Simulation summary

With r2SCAN+rVV10, we obtain for F₂O₂Sn₃ [Pnma, No. 62] a mean atomic volume of 19.9 Å3/atom.
Calculations on Cu₆ILuO₈ [Fm-3m, No. 225] with r2SCAN yield a mean atomic volume of 12.2 Å3/atom.
With r2SCAN, we obtain for InSn2S4 [Cmmm] a mean atomic volume of 24.2 Å3/atom.
With r2SCAN, we obtain for F₉HgK₃Na₂ [P-3m1, No. 164] a mean atomic volume of 16.3 Å3/atom.
With r2SCAN+rVV10, we obtain for Bi₂Pt₂Te [P2₁/m, No. 11] a mean atomic volume of 25.3 Å3/atom.
With r2SCAN, we obtain for Co₂FePt₉ [P4/mmm, No. 123] a mean atomic volume of 14.6 Å3/atom.
Calculations on Na3Ba7Pd2 [Cmmm] with r2SCAN yield a mean atomic volume of 51.5 Å3/atom.
With r2SCAN, we obtain for BIr₃Mg₃Zn₂ [P-62m, No. 189] a mean atomic volume of 13.6 Å3/atom.
With r2SCAN+U, we obtain for KNp₃O₁₂Rb₄ [I4/mmm, No. 139] a mean atomic volume of 16.9 Å3/atom.
Calculations on Ca2Au9Ga3 [C222] with r2SCAN yield a mean atomic volume of 18.9 Å3/atom.
With r2SCAN+U, we obtain for CoCrLiO₄ [C2/c, No. 15] a mean atomic volume of 9.6 Å3/atom.
With r2SCAN+rVV10, we obtain for NH₄Be(NH₃)F₃·NH₃ [P2₁2₁2₁, No. 19] a mean atomic volume of 8.0 Å3/atom.
As measured, C5H8O5Zn (P21/c) has a volume of 9.11 Å³/atom (294 K, diffraction). Calculations on C5H8O5Zn [P21/c] with r2SCAN+rVV10 yield a mean atomic volume of 8.7 Å3/atom.
Calculations on Ti5NiZn4 [P4/mmm] with r2SCAN yield a mean atomic volume of 15.0 Å3/atom.
Calculations on CuScTe₂ [P-42₁m, No. 113] with r2SCAN+rVV10 yield a mean atomic volume of 24.7 Å3/atom.
With r2SCAN+rVV10, we obtain for SrNi [P63/mmc] a mean atomic volume of 28.1 Å3/atom.